Computed values

According to DFT-PBEsol, ordered HgSe0.5Te0.5 (space group P3m1) (P = 8 GPa) has a calculated bandgap of 0.00 eV.

According to CHGNet 0.3.0 (machine-learned potential), Y3Ni13B2 (space group P6/mmm) (+1% (0001) biaxial strain) has a strain energy per atom of 1.426 meV/atom and an average in-plane stress (tensile positive) of 1.698 GPa.

At the rVV10 level, ordered Sn0.5Ge0.5Se (space group Pmc2_1) (under uniaxial strain of -4.5% in the [100] direction) shows a strain energy per atom of 8.021 meV/atom and a stress along the uniaxial loading direction (positive for tension) of -2.142 GPa.

According to DFT-PBE, calcium carbonate (space group Pnma) (+1% (010) biaxial strain) has an average volume per atom of 13.1 Å3/atom. Experimentally, unstrained CaCO3 (Pnma) has a volume of 12.53 Å³/atom (diffraction).

At the DFT (r2SCAN) level, YAg2P2 (space group I4/mmm) (remark: without LO-TO splitting) shows an ω_max(Γ) of 282 cm^-1.

According to BLYP, TaWSi4 (space group C2/m) (+3% uniaxial strain along [100], other dimensions held) has an electronic DOS in a window of about ±0.2 eV centered on the Fermi energy of 0.256 states/eV per atom.

At the DFT (LDA) level, InAl3O6 (space group R-3) shows an effective mass of electrons of 0.39 m_0.

According to DFT-PBE, InBP2 (space group R3m) (-3% (10-10) biaxial strain) has an electronic DOS in a window of about ±0.2 eV centered on the Fermi energy of 0.085 states/eV per atom, a strain energy per atom of 19.49 meV/atom and an average in-plane stress (tensile positive) of -5.608 GPa.

At the HSE06@PBE level, YSi2TaO8 (space group I-4m2) shows a calculated bandgap of 5.49 eV.

According to DFT-PBEsol, BaAg5 (space group P6/mmm) (in the unit cell of BaSn5) has a lowest zone-center optical phonon frequency (negative if imaginary) of -55.61 cm^-1.

At the hybrid DFT (HSE06) level, Ga3Al3N5Sb (space group P3m1) shows a calculated bandgap of 0.00 eV.

At the PET-OMAD-S (machine-learned potential) level, orthorhombic tridymite (SiO2) (space group C2221) (+1% biaxial strain in the (100) plane) shows an average volume per atom of 15.7 Å3/atom. As measured, unstrained SiO2 (C2221) has a volume of 15.08 Å³/atom (diffraction).